## InAuSb$_{2}$ (P3m1, no. 156)
r2SCAN results
atomic volume: 31.7 Å3/atom

## CsTlO2 (R-3m)
WC results
incompressibility: 78 GPa

## Pt5Al (C2/m), (100) surface, 5.7 Å film
r²SCAN+SOC results
average DOS within approximately ±0.2 eV of the Fermi level: 0.733 states/eV per atom

## NiNb$_{2}$S$_{4}$Se$_{2}$ (C2/m, no. 12), 2D sheet, layer count 2
r²SCAN+D3(BJ) results
mean nearest-neighbor separation: 2.343 Å
distance between the outermost atomic planes: 9.375 Å
average layer-to-layer distance: 5.970 Å

## BaNiSi (P4/nmm, no. 129), (1 0 0) surface, film 4.0 angstroms in thickness
r2SCAN results
surface formation energy: 0.83 J m⁻²

## BaY$_{3}$Ru (P6$_{3}$/mmc, no. 194), neutral yttrium vacancy defect (VY), supercell of 30 atoms
PBEsol results
average DOS within approximately ±0.4 eV of the Fermi level: 0.963 states/eV per atom

## HfNbSnS6 (P312), sheet, 1 layer
HSEsol results
calculated E$_{gap}$: 0.00 eV

## MoCu$_{2}$Al$_{6}$ (P$\bar{3}$m1, no. 164)
LDA results
average DOS within approximately ±0.4 eV of the Fermi level: 0.429 states/eV per atom

## Ag$_{2}$HgSnSTe$_{3}$ (Cm, no. 8), lead substituting for tin (PbSn), on 1 of 4 sublattice sites
r2SCAN results
substitution energy: 0.49 eV

## CaTlTeI (R3m, no. 160), 2D sheet, number of layers: 1
HSE06 results
remark: doubtful
electron affinity (EA): 3.44 eV

## HfGeO4 (I41/amd)
MACE-MPA-0 (machine-learned potential) results
atomic volume: 11.9 Å3/atom
observed: HfGeO4 (I41/a): volume 10.34 Å³/atom (diffraction)

## AgIn3P2Te2 (P-4m2), Pb substituting for In (next to 2 P and 2 Te), 1 in 12
PBEsol results
calculated HOMO-LUMO gap: 0.000 eV

## TiTaMn (I4mm, no. 107)
r²SCAN+rVV10 results
average DOS within approximately ±0.2 eV of the Fermi level: 0.868 states/eV per atom
average Fermi velocity: 3.373 10⁵ m/s

## Ru5Ni3 (P-6m2), (11-20) surface, 6.6 Å film
GAM results
calculated E$_{gap}$: 0.00 eV

## KGaSe2 (C2/c), (001) surface, 5.4 Å film
HISS results
electron affinity (EA): 2.35 eV

## TaIrRh (P63/mmc), (10-10) surface, 7.6 Å film
HSE06 results
average DOS within approximately ±0.2 eV of the Fermi level: 0.395 states/eV per atom

## LaPtSi2 (C2/c), Ga substituting for Si (3-fold site), 1 in 16
PET-OMat-S (machine-learned potential) results
substitution energy: 0.20 eV

## ZrIr4Sn6 (I-42m)
SOGGA results
average DOS within approximately ±0.4 eV of the Fermi level: 0.443 states/eV per atom

## ordered AlAs$_{0.5}$Sb$_{0.5}$ (P3m1, no. 156), (11$\bar{2}$0) surface, film 10.4 angstroms in thickness
r²SCAN+D3(BJ)+SOC results
electron affinity (EA): 3.81 eV

## orthorhombic perovskite SmScO$_{3}$
HISS results
calculated E$_{gap}$: 5.53 eV
observed: SmScO3 (Pnma): band gap 5.55 eV (film, ellipsometry)

## Y$_{2}$Zn$_{2}$In (P4/mbm, no. 127), scandium substituting for yttrium (ScY), on 1 of 12 sublattice sites
HSE06 results
substitution energy: 0.29 eV

## Mg$_{3}$Zn$_{4}$Se$_{7}$ (R3m, no. 160), sulfur substituting for selenium (SSe) (site 7 of 7), on 1 of 21 sublattice sites
HSE06 results
length of lattice vector a: 4.092 Å
c lattice constant: 70.42 Å
avg. dopant–NN distance (4 neighbors): 2.452 Å
relative change in volume per atom: -0.718 %

## Sc$_{2}$InAlC (P4/mmm, no. 123), zinc substituting for indium (ZnIn), 25% Zn-doped
WC results
average DOS within approximately ±0.4 eV of the Fermi level: 0.360 states/eV per atom

## ScAu$_{3}$ (Pmmn, no. 59)
r2SCAN results
atomic volume: 18.0 Å3/atom

## La$_{5}$IrGa$_{2}$ (Pbam, no. 55), (0 1 0) surface, film 18.1 angstroms in thickness
r²SCAN+SOC results
calculated E$_{gap}$: 0.00 eV

## Zr$_{5}$ZnSn$_{3}$ (P6$_{3}$/mcm, no. 193), gallium substituting for zinc (GaZn), on 1 of 4 sublattice sites
r²SCAN+SOC results
average DOS within approximately ±0.4 eV of the Fermi level: 0.647 states/eV per atom

## CaSb$_{2}$F$_{12}$ (C2, no. 5), 2D sheet, layer count 2
rVV10 results
effective mass of electrons: 0.94 m_e

## Pd$_{2}$B (Pnnm, no. 58), silver substituting for palladium (AgPd), on 1 of 16 sublattice sites
r2SCAN results
average DOS within approximately ±0.4 eV of the Fermi level: 0.252 states/eV per atom

## MoBr3 (Pmmn)
r2SCAN results
calculated maximum gap around the Fermi energy: 1.948 eV
calculated HOMO-LUMO gap: 1.948 eV

## PdAu$_{12}$In$_{6}$ (R$\bar{3}$, no. 148)
r²SCAN+SOC results
atomic volume: 19.2 Å3/atom

## Mg2CoBr6 (P-31m), sheet, 1 layer
r²SCAN+rVV10 results
ΔH$_{f}$: -1.50 eV per atom

## HfPd$_{9}$Bi$_{2}$ (P4/mmm, no. 123), neutral hafnium self-interstitial (Hf$_{\mathrm{i}}$), supercell of 24 atoms
r2SCAN results
average DOS within approximately ±0.4 eV of the Fermi level: 0.470 states/eV per atom